Simulation summary

Within r2SCAN+rVV10, Bi1 I1 Mg2 [P-3m1] is found to have a net magnetic moment of 0.00 μB per atom.
B3 Be1 K1 N4 [Pmma] was studied in r²SCAN, where its net magnetic moment equals 0.00 μB per atom.
Al1 La3 O1 [Pm-3m] was studied in PBEsol, quasi-harmonic to first order, where its mean linear thermal expansion at 300 K by PBEsol equals 9.5 10⁻⁶/K, its mean linear thermal expansion from 300 to 1000 K by PBEsol equals 10.2 10⁻⁶/K, its mean Grüneisen parameter at 300 K by PBEsol equals 1.28 and its thermal pressure coefficient at 300 K by PBEsol equals 2.05 MPa/K.
Tl2PbBi2O6 [P-3] was studied in r2SCAN+rVV10, where its volume equals 19.9 Å³ per atom.
Within a learned potential, quasi-harmonic to first order, on a structure that the potential relaxed and DFT didn't, La3Cu3Sb4 [I-43d] is found to have a mean linear thermal expansion at 300 K by a learned potential of 12.3 10⁻⁶/K, a mean linear thermal expansion from 300 to 1000 K by a learned potential of 12.6 10⁻⁶/K, a mean Grüneisen parameter at 300 K by a learned potential of 1.72, a thermal pressure coefficient at 300 K by a learned potential of 2.94 MPa/K, a thermal expansion along a at 300 K by a learned potential of 12.3 10⁻⁶/K and a thermal expansion along b at 300 K by a learned potential of 12.3 10⁻⁶/K.
Within r2SCAN+rVV10, Al2 As4 Ca3 [Pnnm] is found to have a mean mass of the heavier carrier of 0.51 mₑ.
B1 Lu1 Ni2 [P6₂22] was studied in r²SCAN, where its density equals 9.84 g/cm³, its energy above competing phases equals 18 meV/atom, its cohesive energy equals 5.51 eV/atom and its states at Fermi level equals 0.25 per eV per atom.
B2 ScIr [Pm-3m] was studied in r²SCAN, where its formation energy equals -1.12 eV per atom. Measurements on it find a formation enthalpy of -179.4 kJ/mol (powder, direct synthesis calorimetry).
Ag1 Ca1 Sb1 [P6₃mc] was studied in HSE06, where its calculated band gap equals 0.56 eV.
Within r²SCAN, NaHoGa4 [P-6m2] (remark: 4f moments left out) is found to have a net magnetic moment of 0.00 μB per atom.
SrPb5Sn2 [I4/mmm] was studied in GGA-PBEsol, where its volume equals 29.4 Å³ per atom.
Within derived from a calculation of effective masses (r2SCAN on HSE06+D3's structure, without spin-orbit coupling), WMo2Te6 [R3m] is found to have a mean hole mass within the layers in r2SCAN of 1.32 mₑ.
Within r2SCAN+rVV10, CaPb2TeO6 [P21/c] is found to have a net magnetic moment of 0.00 μB per atom.
Within r2SCAN+rVV10, Br4 Cs1 Cu1 [I4/mcm] is found to have a density of 3.90 g/cm³, an energy above competing phases of 137 meV/atom and a cohesive energy of 2.60 eV/atom.
K1 Li3 N4 O12 [R32] was studied in r²SCAN, where its net magnetic moment equals 0.00 μB per atom.
Within r²SCAN, As4 Ga5 Si11 [R3m] is found to have a density of 3.73 g/cm³, an energy above competing phases of 38 meV/atom, a cohesive energy of 3.99 eV/atom and a states at Fermi level of 0.12 per eV per atom.